DFT results

| Compound | Space group | Case | Functional | Remark | Result | experiment |
|---|---|---|---|---|---|---|
| SrAg2SiS4 | I-42m | (100) surface | r2SCAN+rVV10 | - | ionization potential 5.33 eV | - |
| Fe13Zn3 | Pm-3m | - | r2SCAN | - | energy of formation 0.02 eV per atom | - |
| Mn3Ge5(001) surface | P-4n2 | - | RPBE | - | adsorption energy of H by RPBE 0.20 eV; adsorption energy of OH by RPBE -0.23 eV; adsorption energy of H less that of OH by RPBE 0.43 eV | - |
| ThCr2Si2-type BaPd2As2 | I4/mmm | (001) surface, slab: large | r2SCAN | - | adsorption energy of CO by r2SCAN -0.62 eV | - |
| ordered V3Sn0.5Si0.5 | Pm-3 | - | r2SCAN | the magnetic order is undecided | largest atomic moment 0.17 μB; magnetisation 0.15 T; size of the spin polarisation at Fermi level 46 %; lead of parallel spins over the best other order 4 meV per magnetic atom | - |
| rock-salt yttrium monosulphide | - | - | r2SCAN+rVV10 | - | volume 20.9 Å³ per atom | volume = 20.65 Å³/atom (diffraction) |
| Li2ZnGeTe4 | I-4 | - | HSE06 | - | calculated least direct gap 2.10 eV | - |
| BaCu4As2 | R-3m | - | r2SCAN | - | energy of formation -0.40 eV per atom | - |
| Sr4V4O11 | Pm | - | HSE06 | - | volume 12.4 Å³ per atom | - |
| Ge2Te3 | P-31m | temperature: 300 | r2SCAN+rVV10 | - | share of the heat-carrying phonons' scattering that is by four-phonon collisions at 300 K by the Boltzmann equation in r2SCAN 5.9 %; free path beyond which half of the heat is carried at 300 K by the Boltzmann equation in r2SCAN 31.0 nm | - |
| NaErP2S6 | P-31c | - | r2SCAN+rVV10 | - | volume 22.9 Å³ per atom | - |
| TaV2C | P-3m1 | - | r2SCAN | - | volume 12.8 Å³ per atom | - |